Computed values

crystal & space group & expt. & theory & result \\
\hline
UNCl & P4/nmm & - & r2SCAN & computed E$_g$^dir 0.08 eV \\
LiLuTeSe & R3m & - & HSE06 & computed E$_g$^dir 3.13 eV; ρ 6.47 g/cc; formation energy ΔE$_{cp}$ relative to the most competing phases 18 meV per atom \\
Al$_7$Se$_{10}$ & No. 155 & - & HSEsol & computed E$_g$^dir 2.98 eV; ρ 3.80 g/cc; formation energy ΔE$_{cp}$ relative to the most competing phases 20 meV per atom \\
PbPdO$_4$ & No. 10 & - & r2SCAN & computed E$_g$^dir 0.89 eV \\
Fe$_2$O$_3$ (ferric oxide) & No. 2 & Fe2O3 (corundum, R-3c): smallest direct gap 2.58 eV (photoelectrochemical spectral response) & r2SCAN+U & computed E$_g$^dir 1.91 eV \\
Li$_2$WO$_4$ (lithium tungstate) & No. 42 & - & HSE06 & computed E$_g$^dir 4.36 eV; ρ 5.82 g/cc; formation energy ΔE$_{cp}$ relative to the most competing phases 71 meV per atom \\
Tl2ZnNiF6 & P4/mmm & - & r2SCAN+U & computed E$_g$^dir 3.87 eV \\
P2S2F3 & Cm & - & HSE06 & computed E$_g$^dir 4.14 eV \\
NaBeAs & No. 194 & - & HSE06 & computed E$_g$^dir 2.17 eV \\
MnSe (manganese selenide) & No. 164 & MnSe (F-43m): band gap 3.4 eV (film) & HSE06 & computed E$_g$^dir 3.17 eV \\
Cu$_4$Ni$_5$O$_9$ & No. 12 & - & r2SCAN & computed E$_g$^dir 0.84 eV \\
BC$_2$N & No. 38 & - & PBE & computed E$_g$^dir 1.58 eV \\
SrSnN$_2$ & No. 166 & - & HSE06 & computed E$_g$^dir 2.29 eV; ρ 6.83 g/cc; formation energy ΔE$_{cp}$ relative to the most competing phases 149 meV per atom \\
Li$_2$CuAs & No. 216 & - & HSE06 & computed E$_g$^dir 1.45 eV \\
Pa2Mo2O11 & Cmm2 & - & r2SCAN & computed E$_g$^dir 3.29 eV \\
Li$_9$SbAs$_2$ & No. 71 & - & HSE06 & computed E$_g$^dir 1.53 eV; ρ 3.04 g/cc; formation energy ΔE$_{cp}$ relative to the most competing phases 24 meV per atom \\